{"formula": "Ba2Cu2O3 (barium copper oxide)", "sg": "C2/m, #12", "case": "(111) facet", "xc": "r²SCAN", "ionization potential (IP) [eV]": 3.47}
{"formula": "spinel MgSc2Se4", "sg": "Fd-3m", "xc": "r2SCAN+rVV10", "ΔEf [eV atom⁻¹]": -1.83}
{"formula": "Ho-In compound HoIn2", "sg": "Cmmm, #65", "xc": "r²SCAN", "ΔEf [eV atom⁻¹]": -0.56}
{"formula": "ScZr4N (scandium zirconium nitride)", "sg": "C2/c, #15", "xc": "r2SCAN, from the Fermi surface", "⟨ħω_p⟩ [eV]": 2.00}
{"formula": "ScNi2", "sg": "Fd-3m", "xc": "r2SCAN, at 300 K with vibrations", "r2SCAN volume at 300 K including vibrational effects [Å3/atom]": 13.54, "lab value": "volume 13.84 Å³/atom (diffraction)"}
{"formula": "Ag3SbSe4", "sg": "I-42m", "xc": "r2SCAN+rVV10", "remark": "only rough, in a semimetal", "plasma frequency anisotropy ωp,mid/ωp,max along the principal axes": 1}
{"formula": "CoSr3Sb2O9", "sg": "C2/m, #12", "xc": "r2SCAN+U+rVV10", "largest site-resolved magnetic moment [μ_B]": 2.59, "μ_0M_s [T]": 0.00, "FM stabilisation energy against the most favourable competing order [meV per magnetic atom]": -12}
{"formula": "Cu2Sb-type MnAlGe", "sg": "P4/nmm", "case": "(001) surface", "xc": "r²SCAN", "E_vac − EF [eV]": 4.65}
{"formula": "perovskite calcium titanate", "sg": "Pnma, #62", "xc": "Boltzmann equation in the hybrid HSE06", "relative coherence contribution to the lattice thermal conductivity at 300 K (BTE, HSE06) [%]": 46.73, "κL,max/κL,min at 300 K (HSE06, BTE)": 1.10, "HSE06 Boltzmann-transport lattice thermal conductivity κl along the poorest-conducting direction at 300 K [W/m·K]": 2.91, "mean phonon Γ/ω (HSE06, 300 K) [%]": 7.4, "average κL at 300 K (HSE06, BTE) [W/m·K]": 3.01, "lab value": "thermal conductivity 4.06 W/(m K) (polycrystal, 95.2% dense, 320 K, less the electrons' part, laser flash)"}
{"formula": "Nb6TlTe3S5", "sg": "P-6, #174", "xc": "r2SCAN+rVV10", "plasma frequency anisotropy ωp,mid/ωp,max along the principal axes": 0.19, "solar absorptance αs (flat surface) [%]": 55}
{"formula": "δ-aluminum oxyhydroxide", "sg": "Pmn21, #31", "xc": "r²SCAN", "bulk modulus [GPa]": 172, "lab value": "bulk modulus 162.9 GPa (single crystal, Brillouin scattering)"}
{"formula": "EuB2S4", "sg": "P21/c, #14", "xc": "HSE", "calculated energy gap [eV]": 2.93}
{"formula": "epsilon-SnAg3", "sg": "Pmmn, #59", "xc": "r²SCAN", "λ⟨ω²⟩ (r2SCAN) [meV²]": 39, "Allen-Dynes logarithmic average frequency ωln calculated with the r2SCAN functional [meV]": 9.0}
{"formula": "Nb8AlC4", "sg": "C2/m", "xc": "phonons alone in r2SCAN, at 300 K", "mean free path of conduction electrons at 300 K with the r2SCAN meta-GGA [nm]": 2.8}
{"formula": "spinel Sc2CdSe4", "xc": "PBEsol, with HSE06's band energies", "acoustic phonon contribution to electron resistivity (to the nearest 5%) [%]": 0.00, "τm (electrons) [fs]": 37, "μn from full matrix elements, maximum over axes [cm²/(V s)]": 260, "n-type Seebeck coefficient magnitude predicted by that model for 10¹⁸ carriers/cm³ [μV K⁻¹]": 270, "HSE06 electron DOS effective mass [m0]": 0.24, "electron mobility weighted by the density-of-states effective mass to the power 3/2 [cm²/(V s)]": 29}
{"formula": "MgSc2S3 (magnesium scandium sulfide)", "sg": "P-3m1, #164", "xc": "isotropic Eliashberg theory in r2SCAN", "superconducting critical temperature Tc from the isotropic Eliashberg equations [K]": 2.5}
{"formula": "Li3AgS2 (lithium silver sulfide)", "sg": "Ibam, #72", "case": "temperature: 300, mass of: Ag, mass: 27.0", "xc": "Boltzmann equation in r2SCAN+rVV10, with Ag's mass set to 27", "share of κ_lat due to interband phonon tunnelling at 300 K (r2SCAN, Boltzmann equation, mass substitution on one element) [%]": 9.46, "four-phonon contribution to the total scattering rate of heat-carrying phonons at 300 K with one element's mass modified (BTE, r2SCAN) [%]": 17.0, "mean free path Λ50 at which the normalized cumulative κ_lat reaches 0.5 (r²SCAN BTE, one element's mass modified, T = 300 K) [nm]": 24.9, "κL along a at 300 K (BTE, r2SCAN, one element's mass modified) [W/m·K]": 3.94, "b-axis lattice thermal conductivity at 300 K (BTE, r2SCAN) with the atomic mass of one element changed [W/m·K]": 3.71, "phonon thermal conductivity in the c direction at 300 K from the BTE with r2SCAN force constants and one element assigned a different mass [W/m·K]": 3.48}
{"formula": "Y2GeS", "sg": "I41/amd, #141", "xc": "r²SCAN", "net magnetic moment μ [μ_B/atom]": 0.00}
{"formula": "MgMo2O4 (magnesium molybdenum oxide)", "sg": "Fd-3m, #227", "xc": "r2SCAN+U", "phonon mean free path at 50% cumulative lattice thermal conductivity at 300 K (BTE, r2SCAN+U) [nm]": 166.7, "four-phonon scattering fraction for heat-carrying modes at 300 K from the Boltzmann transport equation with r2SCAN+U [%]": 19.5, "r2SCAN+U isotope effect P = κ_pure/κ_nat − 1 on the lattice thermal conductivity at 300 K [%]": 8.15}
{"formula": "BaPd2O4", "sg": "I41/a", "xc": "r²SCAN", "net magnetic moment μ [μ_B/atom]": 0.28}
{"formula": "CoF2", "sg": "P42/mnm", "xc": "r2SCAN+U", "phonon mean free path at 50% cumulative lattice thermal conductivity at 300 K (BTE, r2SCAN+U) [nm]": 16.1, "four-phonon scattering fraction for heat-carrying modes at 300 K from the Boltzmann transport equation with r2SCAN+U [%]": 13.2}
{"formula": "ZnBe3Te4", "sg": "P-43m", "xc": "HSE", "calculated smallest valence-to-conduction band separation at the same k-point [eV]": 2.64, "density ρ [g/cm^3]": 5.22, "ΔE vs. competing phases [meV per atom]": 23}
{"formula": "Zn2Si2SbP3", "sg": "C2, #5", "xc": "perturbation theory (r2SCAN)", "high-frequency dielectric constant ε∞ used in the AMSET calculation": 10.9}
{"formula": "LaNiIn4", "sg": "Cmcm", "case": "(150) surface, no spin", "xc": "r²SCAN", "surface energy per unit area [J/m2]": 0.87}